{"formula": "TiTaMo2", "sg": "Fm-3m", "xc": "EAM (force field)", "longitudinal speed of sound in a polycrystal [km/s]": 5.495, "transverse speed of sound in a polycrystal [km/s]": 2.856, "elastic Debye temperature [K]": 373.8}
{"formula": "LaLuTaNbO8", "sg": "P2", "case": "-1% biaxial strain in the (010) plane", "xc": "PBE0@PBE", "theoretical smallest direct gap [eV]": 6.439}
{"formula": "tetragonal TiZrHf2O8", "sg": "P-42m, #111", "case": "-1% uniaxial strain along [110]", "xc": "GGA-PBEsol", "lattice constant a [Å]": 5.019, "lattice constant c [Å]": 5.043, "density [g/cm³]": 8.160, "mean distance to the nearest neighbour [Å]": 1.986, "shortest distance from Hf to its first shell of neighbours [Å]": 2.065, "longest distance from Hf to its first shell of neighbours [Å]": 2.319}
{"formula": "LuHf2Zr", "sg": "Pmm2", "xc": "r²SCAN", "volume [Å³/atom]": 23.8}
{"formula": "monoclinic LiPSe2", "sg": "C2/m, #12", "xc": "GGA-PBE", "elastic Debye temperature [K]": 214.7}
{"formula": "tetragonal NiPdCoFe3", "sg": "P4mm, #99", "xc": "GGA-PBEsol", "net magnetic moment [μB/atom]": 1.80}
{"formula": "orthorhombic ZnMgGeO4", "sg": "I2_12_12_1, #24", "case": "+1.2% uniaxial strain along [010]", "xc": "GGA-PBE", "longest distance from Mg to its first shell of neighbours [Å]": 1.988, "mean transverse strain [%]": -0.468}
{"formula": "LaVO3", "sg": "Pm-3m", "xc": "TPSS", "remark": "not the ground state; doubtful", "volume [Å³/atom]": 11.9, "lab value": "volume = 11.96 Å³/atom (diffraction)"}
{"formula": "AsSbSeTe2", "case": "atomically thin sheet", "xc": "GGA-PBE", "remark": "without LO-TO splitting", "highest zone-center phonon frequency [cm-1]": 192}
{"formula": "trigonal TiWSeTe3", "sg": "P3m1, #156", "case": "at 2 GPa", "xc": "LDA", "volume [Å³/atom]": 22.3}
{"formula": "tetragonal AlInP2", "sg": "P-4m2, #115", "case": "-1% uniaxial strain along [110]", "xc": "PET-OMAD-S+D3(BJ) (machine-learned potential)", "remark": "without LO-TO splitting", "highest zone-center phonon frequency [cm-1]": 428}
{"formula": "orthorhombic In2AsSb", "sg": "C222, #21", "case": "-1% uniaxial strain along [100]", "xc": "LDA", "volume [Å³/atom]": 23.9}
{"formula": "orthorhombic TaLaN2O", "sg": "Fmmm, #69", "case": "+2% uniaxial strain along [010]", "xc": "GGA-PBE", "remark": "doubtful", "hole mass (harmonic mean over directions) [m_e]": 2.131}
{"formula": "rhombohedral NiPdSi4", "sg": "R-3m, #166", "xc": "GGA-PBE", "volume [Å³/atom]": 14.9}
{"formula": "tetragonal FePbCO2", "sg": "P4/mmm, #123", "xc": "GGA-PBE", "density [g/cm³]": 8.462, "mean distance to the nearest neighbour [Å]": 2.101, "lattice constant a [Å]": 4.009, "lattice constant c [Å]": 3.749, "mean distance from the Pb site to its 12 nearest neighbours [Å]": 2.775}
{"formula": "Pb2HfRuO6", "sg": "P4/mmm", "xc": "GGA-PBEsol", "density [g/cm³]": 10.12, "mean distance to the nearest neighbour [Å]": 2.156, "lattice constant a [Å]": 4.008, "lattice constant c [Å]": 8.073, "mean distance from the Ru site to its 6 nearest neighbours [Å]": 1.994}
{"formula": "Pb2AsTaS6", "sg": "C2/m", "xc": "GGA-PBE", "formation energy [eV/atom]": -0.44}
{"formula": "zinc blende HfC", "sg": "F-43m, #216", "case": "at 4 GPa", "xc": "GGA-PBEsol", "lattice constant a [Å]": 4.956, "density [g/cm³]": 10.39, "mean distance to the nearest neighbour [Å]": 2.146, "shortest distance from Hf to its first shell of neighbours [Å]": 2.146, "longest distance from Hf to its first shell of neighbours [Å]": 2.146, "change in volume [%]": -2.299, "lab value": "HfC (NaCl type, Fm-3m) at ambient pressure: density = 12.67 g/cm³ (X-ray density)"}
{"formula": "tetragonal ZnSr2N2", "sg": "I4/mmm, #139", "xc": "GGA-PBEsol", "theoretical band gap [eV]": 0.81}
{"formula": "In4PAs3", "sg": "Pmm2", "xc": "GGA-PBE", "theoretical band gap [eV]": 0.00}
{"formula": "CuGaOTe", "sg": "P3m1", "case": "at 4.5 GPa", "xc": "GGA-PBEsol", "density of states within about 0.2 eV of the Fermi level [states/eV per atom]": 0.475, "mean Fermi velocity [10⁵ m/s]": 4.609}
{"formula": "cubic Pd3Ni", "sg": "Pm-3m, #221", "xc": "GGA-PBEsol", "lowest optical phonon at the zone centre (negative if imaginary) [cm⁻¹]": 155.7}
{"formula": "tetragonal TiZrBa2O6", "sg": "P4/mmm, #123", "xc": "LAK", "theoretical smallest direct gap [eV]": 2.535}
{"formula": "hexagonal MoC", "sg": "P6_3/mmc, #194", "xc": "GGA-PBEsol", "volume [Å³/atom]": 10.3}
{"formula": "tetragonal HgCoPb2O4", "sg": "P4/mmm, #123", "xc": "GGA-PBEsol", "formation energy [eV/atom]": -0.81}
{"formula": "MgHfHg6", "sg": "P-6m2", "case": "-2.25% uniaxial strain along [0001]", "xc": "GGA-PBE", "density of states within about 0.2 eV of the Fermi level [states/eV per atom]": 0.495, "energy relative to the unstrained cell [meV/atom]": 1.455, "uniaxial stress, positive in tension [GPa]": -1.043}
{"formula": "trigonal GaIn2Se2S2", "sg": "P3m1, #156", "xc": "PBE+D3(BJ)", "theoretical band gap [eV]": 0.00}
{"formula": "MnFeNi4Pt2", "sg": "P-4m2", "xc": "GGA-PBE", "volume [Å³/atom]": 12.7}
{"formula": "monoclinic SnGeTe2", "sg": "Cm, #8", "case": "+1.2% shear strain between [001] and [010]", "xc": "HSE", "theoretical smallest direct gap [eV]": 0.518}
{"formula": "α-Si3N4", "xc": "HSE06@PBE", "theoretical smallest direct gap [eV]": 6.164, "lab value": "optical gap = 5.6 eV (powder, diffuse reflectance edge)"}
{"formula": "monoclinic SnHfTe2Se2", "sg": "C2, #5", "xc": "GW (G₀W₀@PBE)", "theoretical band gap [eV]": 1.28}
{"formula": "trigonal CSi3O8", "sg": "P3, #143", "xc": "GGA-PBE", "volume [Å³/atom]": 13.6}